With r2SCAN, we obtain for the Sb_Si defect in orthorhombic Cu2MgS2Se2Si (Fmm2) (1 out of 4) a substitution energy of 2.21 eV.
Calculations on tetragonal Mg2ScZn (P4mm) with r2SCAN yield a lattice constant a of 3.166 Å, a lattice constant c of 8.132 Å, a density of 3.237 g/cm³, a mean distance to the nearest neighbour of 2.922 Å and a shortest distance between two atoms of 2.832 Å.
With r2SCAN, we obtain for rhombohedral CoPt (R3m) a density of states within about 0.4 eV of the Fermi level of 0.954 states/eV per atom, a spin polarisation near the Fermi level of -52.47 % and a largest spin moment on one atom of 2.093 μB. Experiment gives CoPt (CuAuI type, P4/mmm) an ordered moment of 1.6 μB (for Co, ordered).
Calculations on orthorhombic AgCuMn4Pt2 (C222) with HSE06 (remark: not the ground state) yield a computed band gap of 0.00 eV.
With r2SCAN, we obtain for tetragonal Ir9Mn2Rh (P4/mmm) a density of states within about 0.4 eV of the Fermi level of 0.994 states/eV per atom, a spin polarisation near the Fermi level of 24.42 % and a largest spin moment on one atom of 3.419 μB.
Calculations on the Cd_Ga defect (14-fold site) in tetragonal CuGa2Rh4Y (P4/mmm) (1 out of 8) with HSE06 yield a density of states within about 0.4 eV of the Fermi level of 0.354 states/eV per atom.
Calculations on the (11-20) surface of trigonal CdCl6CsTl (P312) (6.8 Å slab) with HSE06 yield a mean distance to the nearest neighbour of 2.568 Å, a distance between the film's outermost nuclei of 6.877 Å and a shortest distance between two atoms of 2.382 Å.
Calculations on orthorhombic lanthanum orthotantalate with HSE06 yield a volume of 13.7 Å³/atom. In experiments on it, the volume is 13.72 Å³/atom (diffraction).